Calculated properties

MS2 predicts that Mg2CdZn5Se8 [#160] (-3% equibiaxial strain in (0001)) has a me* of 0.13 m0. r²SCAN+rVV10 gives IrSi [P213] (on the lattice of NiSi) (remark: doubtful) a density of states within about 0.2 eV of the Fermi energy of 0.058 states/eV per atom. optB86b-vdW predicts that CdMn3Te4 [P-3m1] (at 3 GPa) (remark: doubtful) has a density of states within about 0.2 eV of the Fermi energy of 0.397 states/eV per atom and a spin polarisation near the Fermi level of 13.28 %. GGA-PBE predicts that NaBiO2 [C2/c] (-1.5% uniaxial strain along [001]) has an atomic volume of 16.0 Å3/atom. Measurements on unstrained NaBiO2 (C2/c) find a volume of 15.60 Å³/atom (diffraction). vdW-DF-C09 gives Pb3AsPO8 [R3m] a me* of 0.57 m0. PET-OMat-S (machine-learned potential) gives ReNi2Zn [#47] an atomic volume of 12.6 Å3/atom. r²SCAN predicts that BiMn2SbO6 [#146] (remark: doubtful: it includes the strain energy of another functional's geometry) has an enthalpy of formation of -1.70 eV per atom. PET-OMat-S (machine-learned potential) predicts that magnesium germanium nitride (MgGeN2) [#156] (at a pressure of 6 GPa) has a lowest Γ-point phonon frequency excluding acoustic modes (imaginary reported as negative) of 141.0 1/cm. PBEsol0 gives BN [F-43m] (at 3 GPa) a calculated band gap Eg of 6.54 eV. As measured, BN (zinc blende, F-43m) at ambient pressure has a band gap of 6.2 eV (soft x-ray emission spectroscopy). HSE06@PBE gives SiGe5N8 [Pm] (+1.5% biaxial strain in the (001) plane) a calculated Eg (direct) of 3.857 eV. r²SCAN predicts that La4Sb3 [#220] has a density of states within about 0.4 eV of the Fermi energy of 0.921 states/eV per atom. GGA-PBEsol predicts that Pb2Si3C3Sn2 [#160] (at a pressure of 8 GPa) has an atomic volume of 17.0 Å3/atom.